Computed values

[PET-OMat-S (machine-learned potential)] polar orthorhombic zirconium dioxide: bulk modulus = 190 GPa; vs experiment: ZrO2 (ZrO2 type, 7-coordinated, P21/c): bulk modulus = 210 GPa
[RPBE] Hg2HfSe4 in I-4: bulk modulus = 17 GPa
[SevenNet-l3i5 (machine-learned potential)] Sc2LuAlO6 in R3: bulk modulus = 168 GPa
[DFT-PBEsol] dicalcium silicate (Ca2SiO4) in P2_1/c, monoclinic: bulk modulus = 93 GPa; vs experiment: bulk modulus = 103 GPa (powder)
[DFT-PBE] wurtzite AlP in P63mc: bulk modulus = 82 GPa; vs experiment: AlP (F-43m): bulk modulus = 95 GPa
[DFT-PBE] CuPt-ordered GaP0.5As0.5 in R3m, rhombohedral: bulk modulus = 68 GPa
[DFT-PBE] Co3IrSi4 in R3, rhombohedral: bulk modulus = 226 GPa
[rVV10] ordered SnS0.5Se0.5 in Pmc2_1, orthorhombic: bulk modulus = 31 GPa
[RPBE] In4AsN3 in P-43m: bulk modulus = 82 GPa
[DFT-PBEsol] Ni in Fm-3m: bulk modulus = 229 GPa; vs experiment: bulk modulus = 190 GPa (adiabatic)
[DFT-PBEsol] fcc platinum: bulk modulus = 290 GPa; vs experiment: bulk modulus = 276 GPa (fcc, 298 K, annealed)
[DFT-PBE] Ba2MnHgS4 in P4/mmm: bulk modulus = 23 GPa